Computed values

1. CuCl2 (copper(II) chloride) in R-3m: PBE+D4 density of electronic states g(E) within roughly 0.2 eV on either side of the Fermi level 1.118 states/eV per atom, mean carrier speed at the Fermi energy 1.442 10⁵ m/s, DOS spin polarization near EF -97.22 %, largest local magnetic moment (spin contribution) 0.511 Bohr magnetons; vs observed: CuCl2 (monoclinic layered, C2/m): ordered moment 0.5 μB (for Cu, 2 K, neutron powder diffraction)
2. BiTaS2Se2 in P3m1, at 3 GPa: LDA density of electronic states g(E) within roughly 0.2 eV on either side of the Fermi level 0.655 states/eV per atom